Calculated properties

[DFT (LDA)] ZrZnAl2 (P4/mmm): density of states N(E) averaged over approximately E_F ± 0.2 eV = 0.246 states/eV per atom, average band velocity magnitude at E_F = 8.275 10⁵ m/s
[DFT (PBEsol)] Sr2MgN6C6O6 (R-3): volume = 11 Å3/atom
[hybrid DFT (HSE06)] LaZn4Pd (F-43m): ΔE_f = -0.4 eV per atom
[r2SCAN+D3(BJ)] Sb2Te3 (Cm): highest Γ-point phonon frequency of the simulation cell = 176.2 1/cm
[evGW0@r2SCAN] PdPbF6 (R-3), +2% biaxial strain parallel to (0001), zero out-of-plane strain: calculated E_gap = 5.0 eV
[DFT (PBEsol)] KAsF6 (R-3): ΔE_f = -2.5 eV per atom
[PET-OMAD-S (machine-learned potential)] BeZn2STe2 (P63mc), +3% isotropic strain within the (11-20) plane: energy relative to the unstrained structure = 14.97 meV atom⁻¹, average of the two in-plane principal stresses (tension taken as positive) = 3.347 GPa
[DFT (PBEsol)] cubic BaZrO3 (Pm-3m), +1.5% shear strain between [110] and [001] (remark: without LO-TO splitting): highest Γ-point phonon frequency = 507 1/cm; vs experiment: unstrained BaZrO3 (cubic perovskite, Pm-3m): highest zone-centre phonon 520 cm⁻¹ (ceramic, IR spectroscopy)
[DFT (PBEsol)] MgZrGa2 (P4/mmm): elastic stiffness coefficient c13 = 61.11 GPa, elastic stiffness coefficient c33 = 183.6 GPa, elastic stiffness coefficient c44 = 67.26 GPa, Drude ħω_p (rms average over x, y and z) = 5.473 eV, intraband plasma frequency ω_p (E ∥ ab) = 5.287 eV, Drude plasma energy ħω_p along the c axis = 5.828 eV
[DFT (r2SCAN)] VMoIrCu (Pmmm): calculated E_gap = 0.0 eV
[PET-OMat-S (machine-learned potential)] ScZrCoZn (P4mm): ΔE_f = -0.3 eV per atom
[hybrid DFT (HSE06)] SrAl2S2Se2 (Cccm): D_calc = 3.387 g/cm3, avg. NN distance r_NN = 2.430 Å, length of lattice vector a = 6.092 Å, b-axis lattice constant = 10.78 Å, c = 10.86 Å, mean Sr–neighbor distance (8 nearest neighbors) = 3.217 Å